First-principles data

## Rb2NiSb2, (100) film, thickness t ≈ 7 Å (ordered-cell indices), As substitution at the outermost Sb sites
HSE12 results
computed band-gap energy: 1.68 eV

## La2NiTiO6(11-20) surface (space group R-3), film thickness 5.6 Å
HISS results
remark: not the ground state
computed band-gap energy: 4.79 eV

## YNi4GaAl2 (space group R-3m), (11-20) surface, 4.0 Å film
HISS results
computed band-gap energy: 0.00 eV

## Cd3Hg2Te5 (space group Imm2)
PBEsol+D3 results
remark: doubtful: the gap is so narrow that the bands may be crossed or inverted
computed band-gap energy: 0.09 eV

## SrRhGa3(100) surface (space group I4mm), film thickness 8.7 Å
HSE06 results
computed band-gap energy: 0.00 eV

## Ni5Ga2Si (space group I4/mmm), (100) surface, 3.6 Å film
r2SCAN+rVV10 results
computed band-gap energy: 0.00 eV

## TaNi5(100) surface (space group C2/m), film thickness 3.8 Å
HSE06 results
computed band-gap energy: 0.00 eV

## Sc3Pd2Al3Si(10-10) surface (space group P-62m), film thickness 18.4 Å
OFR2 results
computed band-gap energy: 0.00 eV

## Ti3CN2 (space group Cmcm)
HSE06 results
computed band-gap energy: 0.00 eV

## SrIrCoB2(100) surface (space group I-4m2), film thickness 7.5 Å
HSE12s results
computed band-gap energy: 0.00 eV

## Ca5Ag (space group P4/mmm)
HSE06 results
computed band-gap energy: 0.00 eV

## Ge6SiC(11-20) surface (space group R3m), film thickness 7.6 Å
HSE06 results
computed band-gap energy: 0.51 eV

## LaGaO3 (space group Imma)
HSE06 results
computed band-gap energy: 5.22 eV
measured: LaGaO3 (orthorhombic perovskite, Pnma): band gap 4.4 eV

## AlB3N2P2 (space group Cm)
rSCAN results
computed band-gap energy: 1.86 eV

## Hg2Zn2STe3(010) surface (space group Cm), film thickness 6.5 Å
HSE12 results
computed band-gap energy: 2.44 eV

## Ga3AlSeTe5 (space group Cm)
HISS results
computed band-gap energy: 1.53 eV

## Mo2Te2SeS, sheet
SCAN results
computed band-gap energy: 1.39 eV

## Ag7Al(100) surface (space group I4/mmm), film thickness 4.0 Å
HSEsol results
computed band-gap energy: 0.00 eV

## MgScAu2 (space group P63/mmc), (11-20) surface, 11.3 Å film
HSEsol results
computed band-gap energy: 0.00 eV

## Gd3CuO6 (space group P-1)
HISS results
computed band-gap energy: 2.45 eV

## TlCdF2Br (space group P4mm), sheet, 1-layer-thick film
HSE12s results
computed band-gap energy: 1.42 eV

## Cs2InBiI6(10-10) surface (space group R-3), film thickness 7.7 Å
r2SCAN results
computed band-gap energy: 1.77 eV

## Rb2MgCl2Br2(100) surface (space group I4/mmm), film thickness 12.5 Å
r2SCAN+rVV10 results
computed band-gap energy: 4.40 eV

## delafossite ScAgO2(11-20) surface, film thickness 8.0 Å
HSE06 results
computed band-gap energy: 3.50 eV
measured: bulk ScAgO2 (R-3m): optical gap 3.8 eV (powder, diffuse reflectance)

## Al2S2Se (space group C2/m), sheet, 2L
HSE06+D3 results
computed band-gap energy: 3.09 eV

## CrW5Os2S8 (space group P1)
r2SCAN+rVV10 results
computed band-gap energy: 0.00 eV

## CaF2 (space group Fm-3m)
TM results
computed band-gap energy: 6.89 eV
measured: band gap 12.0 eV

## PdAgSn2, (11-20) film, approximately 10 Å thick
HSE06 results
computed band-gap energy: 0.00 eV

## Pb5CdS6(10-10) surface (space group P-3m1), film thickness 7.1 Å
HSE06 results
computed band-gap energy: 1.56 eV

## ScAgCuIn(110) surface (space group F-43m), film thickness 9.2 Å
AM05 results
computed band-gap energy: 0.00 eV

## Ca2BiSbO7 (space group Imma)
HSE06 results
computed band-gap energy: 2.39 eV

## Mn2GeI6 (space group P-31m)
HSE06 results
remark: not the ground state
computed band-gap energy: 3.25 eV